DFT results

LuY4 intermetallic [I4/m, No. 87]
functional: rev-vdW-DF2
V/N: 30.7 Å3/atom

CoNi3 intermetallic [R-3m, No. 166], (0001) in-plane biaxial strain of +0.8%
functional: EAM (force field)
V/N: 11.2 Å3/atom

Ta2NbV3 [R-3m]
functional: HSE06
V/N: 15.6 Å3/atom

MgBeGe2P4 [I-4, No. 82], (001) in-plane biaxial strain of -1.2%
functional: r2SCAN
V/N: 19.5 Å3/atom

VWCN [P3m1, No. 156]
functional: r2SCAN+SOC
V/N: 9.6 Å3/atom

Ag2Ga2S3Te [C2], +1.5% biaxial strain in the (010) plane
functional: HSE06
V/N: 24.1 Å3/atom

MnPd2In intermetallic [Fm-3m, No. 225]
functional: r2SCAN
V/N: 16.2 Å3/atom

Sc4PSe3 [Pm-3m, No. 221]
functional: WC
V/N: 19.2 Å3/atom

ordered RbAuSe0.5Te0.5 [Amm2, No. 38]
functional: vdW-DF3-opt1
V/N: 33.9 Å3/atom

InTe [Fm-3m]
functional: LDA
V/N: 28.1 Å3/atom
measured: volume = 29.22 Å³/atom (diffraction)

Ge2Si [I41/amd, No. 141], (110) in-plane biaxial strain of +1%
functional: GFN1-xTB (tight binding)
V/N: 23.8 Å3/atom

BaPdCuGa intermetallic [R3m, No. 160]
functional: AM05
V/N: 22.8 Å3/atom

ordered Cd0.4Mg0.6S0.6Se0.4 [Imm2, No. 44]
functional: r2SCAN
V/N: 25.1 Å3/atom

Cd2Sn2As3Sb [C2]
functional: optB88-vdW
V/N: 30.9 Å3/atom

In3SbSe2 [I4/mmm, No. 139]
functional: LDA
V/N: 24.9 Å3/atom

silver lithium telluride AgLiTe [Pnma, No. 62]
functional: PBEsol
V/N: 21.2 Å3/atom